Computed values

Within GW (G0W0@r²SCAN), KV₃O₈ (P2₁/m, No. 11) is found to have a calculated VBM–CBM gap of 3.60 eV. In experiments on it, the band gap is 1.91 eV (powder, diffuse reflectance).
Within HSE06, CsK₂InP₂ (Ibam, No. 72) is found to have a calculated VBM–CBM gap of 1.40 eV.
V₃Ni₁₂Al (P4/mmm, No. 123) was studied in r²SCAN, where its calculated VBM–CBM gap equals 0.00 eV.
Within HSE06, Mg₃Hf₂ZrN₆ (C2/m, No. 12) is found to have a calculated VBM–CBM gap of 2.12 eV.
sarcopside Fe3(PO4)2 (P21/c) was studied in HSE06, where its calculated VBM–CBM gap equals 3.93 eV.
Within r²SCAN, NdAsS (Pnma, No. 62) (remark: 4f levels left out) is found to have a calculated VBM–CBM gap of 0.00 eV.
Mg2SiO4 (I-42d) was studied in HSE06, where its calculated VBM–CBM gap equals 6.39 eV. Experimentally, Mg2SiO4 (Pnma) has an optical gap of 8.4 eV (optical absorption and reflectivity).
Within HSE06, LaCu3Ni4O12 (Im-3) is found to have a calculated VBM–CBM gap of 0.00 eV.
Rb₂Na₂PuSe₄ (C2/m, No. 12) was studied in HSE06, where its calculated VBM–CBM gap equals 1.44 eV.
Rb2Tl2Se2S (C2/m) was studied in HSE06, where its calculated VBM–CBM gap equals 0.47 eV.
NiCuGa₂ (Pnma, No. 62) was studied in r²SCAN, where its calculated VBM–CBM gap equals 0.00 eV.
Na₄PtIn₃O₈ (C2/m, No. 12) was studied in r²SCAN, where its calculated VBM–CBM gap equals 1.19 eV.